## Mn5Si3-type Y5Si3
hybrid DFT (HSE06) results
volume per atom: 24.6 A^3/atom

## calcite-type GaBO3 (R-3c)
DFT (PBEsol) results
volume per atom: 8.6 A^3/atom
experiment: volume 8.53 Å³/atom (100 K, diffraction)

## PtSe2 (P-3m1)
hybrid DFT (HSE06) results
remark: it relaxed far from the starting structure
volume per atom: 25.9 A^3/atom
experiment: volume 20.18 Å³/atom (diffraction)

## diiron arsenide (P4/nmm, no. 129)
revTPSS results
volume per atom: 12.2 A^3/atom
experiment: volume 13.10 Å³/atom (diffraction)

## coloradoite (mercuric telluride)
DFT (r2SCAN) results
volume per atom: 35.5 A^3/atom
experiment: volume 33.85 Å³/atom (diffraction)

## Cs2AgVS4 (Fddd, no. 70)
vdW-DF3-opt2 results
volume per atom: 29.9 A^3/atom
experiment: volume 30.87 Å³/atom (diffraction)

## ZrSeS (P3m1, no. 156)
SCAN results
volume per atom: 25.0 A^3/atom

## CeRhAs (Pnma, no. 62)
vdW-DF3-opt2 results
volume per atom: 19.8 A^3/atom
experiment: volume 19.92 Å³/atom (diffraction)

## aluminum trichloride (C2/m, no. 12)
PBE+D3 results
volume per atom: 22.5 A^3/atom
experiment: volume 22.09 Å³/atom (diffraction)

## alpha-tellurium(IV) oxide
LAK results
volume per atom: 15.6 A^3/atom
experiment: volume 14.66 Å³/atom (diffraction)

## α-trizinc diphosphide (P42/nmc, no. 137)
LAK results
volume per atom: 19.0 A^3/atom
experiment: volume 18.59 Å³/atom (diffraction)

## BiCdO2Cl (P21/m)
DFT (r2SCAN) results
volume per atom: 19.0 A^3/atom
experiment: volume 18.65 Å³/atom (293 K, diffraction)

## berthierite (FeSb2S4)
HSEsol results
volume per atom: 21.5 A^3/atom
experiment: volume 21.65 Å³/atom (diffraction)

## olivine-type lithium magnesium orthophosphate
B3LYP results
volume per atom: 10.2 A^3/atom
experiment: volume 10.05 Å³/atom (diffraction)

## BaSm2Ti4O12 (Pm, no. 6)
r²SCAN+rVV10 results
volume per atom: 12.1 A^3/atom

## pyrochlore lanthanum hafnium oxide
revPBE results
volume per atom: 14.7 A^3/atom

## rock-salt barium sulphide (Fm-3m, no. 225)
vdW-DF3-opt2 results
volume per atom: 32.2 A^3/atom
experiment: volume 32.58 Å³/atom (diffraction)

## EuPd2Si2 (I4/mmm, no. 139)
HSEsol results
volume per atom: 17.6 A^3/atom

## Sc2Al (P63/mmc, no. 194)
r²SCAN0 results
volume per atom: 21.3 A^3/atom

## huntite-type yttrium aluminum borate
r²SCAN0 results
volume per atom: 8.8 A^3/atom
experiment: volume 9.02 Å³/atom (diffraction)

## Ca3Al2Si3O12 (Ia-3d)
optB86b-vdW results
volume per atom: 10.5 A^3/atom
experiment: volume 10.44 Å³/atom (diffraction)

## Nd4InSbS9 (P43212, no. 96)
revPBE results
volume per atom: 25.3 A^3/atom
experiment: volume 23.53 Å³/atom (293 K, diffraction)

## antimony sulfide bromide (Pnma, no. 62)
hybrid DFT (HSE06) results
volume per atom: 29.8 A^3/atom
experiment: volume 26.75 Å³/atom (diffraction)

## CsInTe2 (C2/c, no. 15)
BEEF-vdW results
volume per atom: 46.9 A^3/atom
experiment: volume 42.56 Å³/atom (293 K, diffraction)

## Hf3Si2 (P4/mbm)
revPBE results
volume per atom: 18.4 A^3/atom

## layered LiVO2 (R-3m, no. 166)
PBE+U results
volume per atom: 9.2 A^3/atom

## cubic strontium difluoride (Fm-3m, no. 225)
HSEsol results
volume per atom: 15.7 A^3/atom
experiment: volume 16.26 Å³/atom (diffraction)

## α-tricadmium diphosphide (P42/nmc, no. 137)
r²SCAN+rVV10 results
volume per atom: 23.5 A^3/atom
experiment: Cd3P2 (Pn-3m): volume 22.25 Å³/atom (diffraction)

## La4Cu6MnS10 (P-1, no. 2)
B3LYP results
volume per atom: 20.6 A^3/atom
experiment: volume 19.36 Å³/atom (diffraction)

## tetragonal titanium dodecaberyllide
DFT (LDA) results
volume per atom: 8.2 A^3/atom

## rutile NiF2 (P42/mnm)
optB86b-vdW results
volume per atom: 11.2 A^3/atom
experiment: volume 11.11 Å³/atom (diffraction)

## AgBiP2S6 (P-1, no. 2)
vdW-DF3-opt2 results
volume per atom: 21.7 A^3/atom
experiment: volume 21.67 Å³/atom (293 K, diffraction)